First-principles data

[DFT-PBEsol] magnesium antimonide (Mg3Sb2) in P-3m1, #164, -1% (10-10) biaxial strain (remark: without LO-TO splitting): maximum zone-center phonon frequency (no LO-TO splitting) = 249 cm-1
[MACE-MPA-0 (machine-learned potential)] Ga2PtLi in Fm-3m, #225 (remark: without LO-TO splitting): maximum zone-center phonon frequency (no LO-TO splitting) = 320 cm-1
[GFN1-xTB (tight binding)] ordered Ga0.5Al0.5As in P3m1, #156, -1.6% (0001) biaxial strain (remark: without LO-TO splitting): maximum zone-center phonon frequency (no LO-TO splitting) = 340 cm-1
[PET-OMat-S (machine-learned potential)] damiaoite (In2Pt), +2% (001) biaxial strain (remark: without LO-TO splitting): maximum zone-center phonon frequency (no LO-TO splitting) = 134 cm-1
[DFT-PBE] NbZrSi2 in Pmmm, #47, at 5 GPa (remark: without LO-TO splitting): maximum zone-center phonon frequency (no LO-TO splitting) = 399 cm-1
[SevenNet-0 (machine-learned potential)] ZrVCN in P3m1, #156 (remark: without LO-TO splitting): maximum zone-center phonon frequency (no LO-TO splitting) = 591 cm-1
[DFT (LDA)] 2H-tin disulfide, +0.5% (0001) biaxial strain (remark: without LO-TO splitting): maximum zone-center phonon frequency (no LO-TO splitting) = 333 cm-1 [observed: unstrained SnS2 (P-3m1): highest zone-centre phonon = 339 cm⁻¹ (single crystal, room-temperature far-infrared reflectivity)]
[r2SCAN+D3(BJ)] SiBr3 in C2/m, +3.38% shear strain between [100] and [010] (remark: without LO-TO splitting): maximum zone-center phonon frequency (no LO-TO splitting) = 554 cm-1
[DFT-PBEsol] rutile tin dioxide, uniaxially strained by +1% along [001] (remark: without LO-TO splitting): maximum zone-center phonon frequency (no LO-TO splitting) = 731 cm-1 [observed: unstrained SnO2 (P42/mnm): highest zone-centre phonon = 781 cm⁻¹ (Raman)]
[DFT-PBE] ZnPb2S3 in P3m1, #156 (remark: without LO-TO splitting): maximum zone-center phonon frequency (no LO-TO splitting) = 284 cm-1
[DFT-PBE] anatase (titanium dioxide) (remark: without LO-TO splitting): maximum zone-center phonon frequency (no LO-TO splitting) = 602 cm-1 [observed: highest zone-centre phonon = 639 cm⁻¹ (anatase, powder, Raman)]
[CHGNet 0.3.0 (machine-learned potential)] copper hydride (CuH) in P63mc, #186, -1% (10-10) biaxial strain (remark: without LO-TO splitting): maximum zone-center phonon frequency (no LO-TO splitting) = 1106 cm-1